LaY2TiO (P4/mmm) was studied in DFT-PBEsol, where its formation energy per atom equals -1.07 eV atom⁻¹.
NaCaSeCl (R3m) (at the lattice parameters of NaSrSeCl) was studied in HSE06+BSE, where its refractive index at 589 nm including excitonic effects equals 2.161.
AgGaSe2 (P-4m2) was studied in PET-OMat-S (machine-learned potential), where its mean atomic volume equals 25.8 Å³/atom. Experimentally, AgGaSe2 (I-42d) has a volume of 24.26 Å³/atom (diffraction).
ZnGa2SiAs4 (I-42m) was studied in RPA@r2SCAN, where its formation energy per atom equals -0.36 eV atom⁻¹.
CuZn2GaTe4 (I-42m) was studied in DFT (LDA), where its formation energy per atom equals -0.33 eV atom⁻¹.
TiNb2Al2 (P4/mbm) was studied in HSEsol+SOC, where its theoretical energy gap equals 0.00 eV.
Sr2CdAsSb (Cmc21) (biaxial ε∥ = +0.5%, (010) plane) was studied in DFT-r2SCAN, where its theoretical minimum direct band gap equals 0.739 eV.
PdNiP (P-62m) was studied in DFT-r2SCAN, where its lowest optical-branch frequency at the BZ center (negative for an imaginary mode) equals 90.40 cm⁻¹.